First-principles data

cubic PdMn (Pm-3m)
functional: r²SCAN
cohesive energy E$_{coh}$: 4.21 eV per atom

anglesite (PbSO$_{4}$)
functional: r2SCAN+D4
cell volume per atom: 13.2 Å³/atom

perovskite ZnKF$_{3}$
functional: r²SCAN
cell volume per atom: 13.3 Å³/atom
observed: volume = 13.29 Å³/atom (diffraction)

alpha-BeCl2 (Ibam)
functional: rev-vdW-DF2
enthalpy of formation: -1.58 eV per atom
observed: formation enthalpy = -489.9 kJ/mol (α', 298 K)

orthorhombic K$_{2}$O$_{2}$ (Cmce)
functional: HSE06+D3
unit cell dimension a: 6.630 Å
lattice constant b: 6.858 Å
lattice constant c: 6.344 Å
observed: a = 6.736, b = 7.001, c = 6.479 Å (diffraction, on the paper's own axes)

monoclinic Mo$_{2}$S$_{3}$ (P2$_{1}$/m)
functional: revPBE
enthalpy of formation: -0.62 eV per atom
observed: formation enthalpy = -407 kJ/mol (298 K)

Sc3CrO6 (R-3)
functional: vdW-DF2
site-resolved spin magnetic moment of Cr: 2.42 μB

δ-Y$_{2}$S$_{3}$
functional: MS2
unit cell dimension a: 10.197 Å
lattice constant b: 4.024 Å
lattice constant c: 17.610 Å
β: 98.67 deg

zinc-blende ZnSe (F-43m)
functional: SCAN
enthalpy of formation: -0.78 eV per atom
observed: formation enthalpy = -163 kJ/mol (298 K)

tetragonal CuAg$_{3}$S$_{2}$ (I4$_{1}$/amd)
functional: r2SCAN0
unit cell dimension a: 8.721 Å
lattice constant c: 11.800 Å
observed: a = 8.673, c = 11.756 Å (jalpaite)

CdCl2-type CoCl$_{2}$ (R-3m)
functional: r²SCAN
site-resolved spin magnetic moment of Co: 2.61 μB
observed: ordered moment = 3.1 μB (rhombohedral, for Co, neutron diffraction)

monoclinic Rb$_{4}$GeP$_{4}$S$_{12}$ (C2/c)
functional: HSE06
enthalpy of formation: -0.75 eV per atom